AuAg2 (P-3m1)
functional: LDA+SOC
remark: doubtful
density of states N(E) averaged over approximately E$_{F}$ ± 0.4 eV: 0.280 states/eV per atom

tetragonal Al1 Ga1 P2 (P$\bar{4}$m2, tetragonal), Ga$_{\mathrm{i}}^{0}$, 32-atom supercell, elemental reference states
functional: PET-MAD-S 1.6 (machine-learned potential)
E$_{form}$: 3.5 eV

SnO2 (P3221), (0001) surface, 10.4 Å film
functional: DFT (r2SCAN)
computed min. direct gap: 2.289 eV
expt.: bulk SnO2 (tetragonal, P42/mnm): band gap 3.6 eV

monoclinic Ge2 Si2 Ta1 Ti1 (100) surface (C2, monoclinic), d$_{slab}$ = 8.6 Å
functional: optB86b-vdW
remark: doubtful: it includes the strain energy of another functional's geometry
surface formation energy: 1.9 J/m^2

W2SeTe3 (C2/m), sheet, 2 layers
functional: HSE06@PBE
computed E$_{g}$: 1.4 eV

CrB-type niobium monoboride (Cmcm, orthorhombic), Se$_{\mathrm{B}}$, substitution level 1/14
functional: DFT (LDA)
density of states N(E) averaged over approximately E$_{F}$ ± 0.4 eV: 0.315 states/eV per atom

wurtzite InN (P63mc), (11-20) surface, 5.4 Å film
functional: r²SCAN0
computed E$_{g}$: 2.1 eV
expt.: bulk InN (wurtzite, P63mc): band gap 0.7 eV (298 K, approximate)

trigonal Mg1 Se2 Zn1 (11$\bar{2}$0) surface (P3m1, trigonal), d$_{slab}$ = 4.1 Å
functional: PET-OMAD-S (machine-learned potential)
surface formation energy: 0.3 J/m^2

CdI2-type hafnium disulfide, free-standing 2D crystal, 4-layer-thick film
functional: PBE+D3(BJ)
CBM depth below vacuum: 5.2 eV

monoclinic Ge2 Pd1 Pt3 Si2 (Pm, monoclinic), Ge$_{\mathrm{Pd}}^{0}$, calculated in a cell of 32 atoms
functional: DFT (PBEsol)
density of states N(E) averaged over approximately E$_{F}$ ± 0.4 eV: 0.307 states/eV per atom

Si5GeN8 (Pm)
functional: DFT (PBE)
a: 7.722 Å
lattice parameter b: 2.957 Å
c-axis length: 7.746 Å

monoclinic Al3 Cu1 (C2/m, monoclinic), Ga$_{\mathrm{Al}}$ (next to 8 Al and 4 Cu), with 2.08% gallium
functional: DFT (PBE)
density of states N(E) averaged over approximately E$_{F}$ ± 0.4 eV: 0.322 states/eV per atom

HfSiO4 (Cmmm)
functional: SevenNet-l3i5 (machine-learned potential)
volume: 10 Å3/atom
expt.: HfSiO4 (I41/amd): volume 10.73 Å³/atom (diffraction)

SiSn (Pmm2), (100) surface, 14.9 Å film, hydrogen-capped
functional: DFT (PBE)
excess energy per unit surface area vs. the bulk and free H$_{2}$ molecules: 0.188 J/m^2

orthorhombic Al1 Ga1 N2 (Pmc2$_{1}$, orthorhombic), Mg$_{\mathrm{Al}}$, substitution level 1/8
functional: PBE+D3
remark: doubtful: it includes the strain energy of another functional's geometry
substitution energy: 3.0 eV

NbMnGe4, (100) film, about 8 Å thick ({001} on the underlying tetragonal axes), with Sn for the outermost Ge
functional: DFT (r2SCAN)
remark: doubtful
vacuum work function: 4.5 eV

In2ScGa3N6 (Cm)
functional: DFT (PBEsol)
hole effective mass (harmonic mean over directions): 0.421 m₀

monoclinic gallium metaphosphate (Cc, monoclinic)
functional: MACE-MPA-0+D3(BJ) (machine-learned potential)
K$_{0}$: 64 GPa

α-GeSe (Pnma)
functional: PBE0@PBE
computed min. direct gap: 2.135 eV
expt.: smallest direct gap 1.21 eV (orthorhombic layered, 300 K, photoreflectance)

S4 Se2 Sn3, free-standing 2D crystal
functional: DFT (PBEsol)
computed largest energy gap near the Fermi level: 0.999 eV
computed electronic gap between occupied and empty levels: 0.999 eV

NaPb (P4/mmm), (110) surface, 7.1 Å film
functional: PBE+SOC
vacuum work function: 2.6 eV

willemite-II silicon nitride (I$\bar{4}$3d, cubic), Si$_{\mathrm{N}}^{0}$, calculated in a cell of 28 atoms
functional: DFT (PBEsol)
M$_{tot}$ per cell: 1 μ_B
highest spin magnetic moment among all atomic sites: 0.231 μ_B

monoclinic Mg2 N4 Si1 Sn1 (P2$_{1}$, monoclinic)
functional: MACE-MPA-0 (machine-learned potential)
K$_{0}$: 137 GPa

monoclinic O1 S1 Zn2 (010) surface (Cm, monoclinic), d$_{slab}$ = 15.6 Å
functional: PET-OMat-S+D3(BJ) (machine-learned potential)
surface formation energy: 0.7 J/m^2

Cu2 Ti1, (001) thin film, roughly 9 angstroms thick, using the ordered phase's crystallographic axes, outermost copper atoms replaced by ruthenium
functional: DFT (LDA)
vacuum work function: 4.8 eV

tetragonal Ir1 O4 Ru1 (100) surface (P$\bar{4}$2$_{1}$m, tetragonal), d$_{slab}$ = 8.9 Å
functional: DFT (LDA)
surface formation energy: 2.6 J/m^2

tetragonal Au2 Hg1 Si1 Te4 (I$\bar{4}$2m, tetragonal)
functional: DFT (LDA)
heat of formation: 0.0 eV per atom

monoclinic Li3 Mg2 (C2/m, monoclinic)
functional: DFT (PBE)
wavenumber of the lowest-lying optical phonon at the Brillouin zone centre (negative if imaginary): 109.8 cm-1

rhombohedral Ga1 In1 Te2 (R$\bar{3}$m, rhombohedral), Sn$_{\mathrm{Ga}}$, substitution level 1/7
functional: DFT (PBEsol)
density of states N(E) averaged over approximately E$_{F}$ ± 0.4 eV: 0.427 states/eV per atom

monoclinic Al2 Cu1 Ti3 (P2/m, monoclinic)
functional: DFT (PBE)
volume: 16 Å3/atom

tetragonal Ag1 Au1 (P4/mmm, tetragonal)
functional: DFT (PBEsol)
K$_{0}$: 147 GPa

rhombohedral Al1 As1 Ga1 Sb1 (11$\bar{2}$0) surface (R3m, rhombohedral), d$_{slab}$ = 4.2 Å
functional: r²SCAN+D3(BJ)
CBM depth below vacuum: 3.6 eV